Calculations on Zr2Ni2Li [P4/mbm, tetragonal] with HSE03 yield a calculated band gap of 0.00 eV.
With HISS, we obtain for a La2BiTe(110) slab [I41/amd, tetragonal] (film 9.2 angstroms in thickness) a calculated band gap of 0.00 eV.
With r²SCAN, we obtain for WTi2VC4 [C2/m, monoclinic] a calculated band gap of 0.00 eV.
With PBEsol+DMFT, we obtain for Ru2RhCo4 [Cm] a calculated band gap of 0.00 eV.
With GGA-PBEsol, we obtain for the (110) surface of ScZr2Fe [Pnma] (7.7 Å film) a calculated band gap of 0.00 eV.
Calculations on a K2MgH4(100) slab [I4/mmm, tetragonal] (film 10.0 angstroms in thickness) with PBEsol+D3(BJ) yield a calculated band gap of 2.71 eV.
With HSE, we obtain for a thin (001)-oriented layer of AlSn4 (t ≈ 13 Å, outermost Sn atoms replaced with Ge) a calculated band gap of 0.00 eV.
Calculations on a La2AsTe(10-10) slab [R-3m, rhombohedral] (film 11.4 angstroms in thickness) with HSE12 yield a calculated band gap of 0.00 eV.
With HSE, we obtain for a BaLaNO(100) slab [Pca21, orthorhombic] (film 3.7 angstroms in thickness) a calculated band gap of 1.25 eV.
With GGA-PBEsol, we obtain for a Hf3Al2(100) slab [P42/mnm, tetragonal] (film 7.5 angstroms in thickness) a calculated band gap of 0.00 eV.
Calculations on a TaPd3(001) slab [P21/m, monoclinic] (film 9.0 angstroms in thickness) with r²SCAN yield a calculated band gap of 0.00 eV.
Calculations on a MgCdHgS3(010) slab [Imm2, orthorhombic] (film 4.1 angstroms in thickness) with r²SCAN yield a calculated band gap of 2.24 eV.
With HSE, we obtain for a LaRhNiSnSb(100) slab [P4/nmm, tetragonal] (film 4.4 angstroms in thickness) a calculated band gap of 0.00 eV.
With MS0, we obtain for a 2D sheet of SnZnS2 [P63mc, hexagonal] (1-layer) a calculated band gap of 1.03 eV.
With HSE, we obtain for a double perovskite Ba2HoNbO6(110) slab (film 8.9 angstroms in thickness) a calculated band gap of 2.97 eV.
Calculations on a SrCu2SiS4(100) slab [I-42m, tetragonal] (film 12.3 angstroms in thickness) with DFT-LDA yield a calculated band gap of 1.64 eV. Measurements on bulk SrCu2SiS4 (trigonal) find a band gap of 3.04 eV.
Calculations on ScZr4In [Cmmm, orthorhombic] with HSE yield a calculated band gap of 0.00 eV.
With HSE, we obtain for the (11-20) surface of Ga2AlB2As5 [R3m] (3.7 Å film) a calculated band gap of 2.12 eV.
With r²SCAN, we obtain for a Ti3Ru(010) slab [Immm, orthorhombic] (film 13.3 angstroms in thickness) a calculated band gap of 0.00 eV.
Calculations on the (11-20) surface of Mg3La2Zn3 [R3m] (12.5 Å film) with HSE yield a calculated band gap of 0.00 eV.
With HSE, we obtain for the (101) surface of HfV2Ga4 [I4/mmm] (8.0 Å film) a calculated band gap of 0.00 eV. In the lab, bulk HfV2Ga4 (I4/mmm) shows a band gap of 0 eV (a metal, no gap).
With HISS, we obtain for V8Sn [I4/mmm] a calculated band gap of 0.00 eV.
Calculations on a 2D sheet of MoReS4 [Cm, monoclinic] (1-layer) with vdW-DF2 yield a calculated band gap of 0.34 eV.
With DFT-LDA, we obtain for a CoAu2Zn5(100) slab [I4/mmm, tetragonal] (film 7.9 angstroms in thickness) a calculated band gap of 0.00 eV.